[DFT-HSE06] TiSnPt2Se8, sheet: ionization potential (IP) = 5.8 eV
[DFT-PBEsol] monoclinic Ga4AlAs5(010) slab (space group Cm), 4.0 Å film: ionization potential (IP) = 5.3 eV
[r²SCAN+D3(BJ)-ATM] CaSnO3 (space group Cmcm), (110) surface, 9.0 Å film: ionization potential (IP) = 5.9 eV; vs observed: CaSnO3 (Pnma): ionisation energy = 8.305 eV (film, 12 nm, in situ UPS)
[r²SCAN+rVV10] WMoS2Te2 (space group Pm), sheet, 1 layer (remark: doubtful): ionization potential (IP) = 6.0 eV
[vdW-DF3-opt2] monoclinic HfS2Cl2 (space group C2/m), isolated sheet, 2 layers: ionization potential (IP) = 6.2 eV
[DFT-PBEsol] orthorhombic FrCuO2(100) slab (space group Cmcm), 13.7 Å film: ionization potential (IP) = 3.6 eV
[DFT-PBEsol] rhombohedral PbSnPo2(11-20) slab (space group R-3m), 4.6 Å film: ionization potential (IP) = 4.3 eV
[DFT-HSE06] Sr2V2O7, slab cut parallel to the (110) plane, about 12 Å thick (on the ordered crystal's own axes), with S for the outermost O: ionization potential (IP) = 7.1 eV